Calculated properties

Calculations on W4Cu (I4/m) with DFT (PBEsol) yield an electron-phonon resistivity at 300 K of 33.1 μΩ-cm.

Calculations on copper(I) tetrachloroaluminate (C2) with DD-r²SCANH yield a theoretical band-gap energy of 6.68 eV. In experiments on CuAlCl4 (P-42c), the optical gap is 4.3 eV (powder, diffuse reflectance edge).

Calculations on SrYAgSeTe2 (Cmcm) with DFT (PBEsol) yield a m_e* of 0.57 m_0.

With r²SCAN+D3(BJ), we obtain for titanium monofluoride (R-3m) (+2% equibiaxial strain in (0001), other strain components zero) an energy difference ΔE with respect to the unstrained lattice of 8.764 meV/atom and a mean in-plane normal stress in the tension-positive convention of 5.383 GPa.

With r²SCAN+D4, we obtain for orthorhombic MgSiN2 (Pna21) (+0.8% biaxial strain in the (001) plane) a mean atomic volume of 10.6 A^3/atom.

Calculations on LiLuAg (P-62m) with DFT (r2SCAN) yield a theoretical band-gap energy of 0.00 eV.

With r²SCAN+SOC, we obtain for V3Mo2 (R-3m) (-1.5% uniaxial strain parallel to [0001]) a mean atomic volume of 14.1 A^3/atom.

Calculations on rhombohedral lanthanum ferrite (external pressure of 5 GPa) with DFT (r2SCAN) yield a magnetic moment per atom of 0.92 μ_B/atom. As measured, LaFeO3 (orthorhombic perovskite, Pnma) at ambient pressure has a saturation moment per atom of 0.0088 μB (single crystal, in a saturating field, weak ferromagnetic moment of canted antiferromagnet).